Q: What does HSE06@PBE give for a neutral Te interstitial in wurtzite CdTe (P63mc) (36-atom cell)?
A: The theoretical largest gap near EF is 1.122 eV and the theoretical gap between the highest occupied and lowest unoccupied levels is 1.122 eV.
When CdTe (P63mc) is measured, the band gap is 1.47 eV (film, UV-Vis absorption).

Task: estimate the DFT-HSE06 result for rhombohedral ScAlSb2 (R3m).
Answer: theoretical largest gap near EF 1.573 eV and theoretical gap between the highest occupied and lowest unoccupied levels 1.573 eV

Q: What does DFT-HSE06 give for triclinic MgCd2ZnSe4 (P1)?
A: The theoretical largest gap near EF is 2.174 eV and the theoretical gap between the highest occupied and lowest unoccupied levels is 2.174 eV.

Q: What does rVV10 give for WMo3SeTe7 (P3m1)?
A: The theoretical largest gap near EF is 0.486 eV and the theoretical gap between the highest occupied and lowest unoccupied levels is 0.486 eV.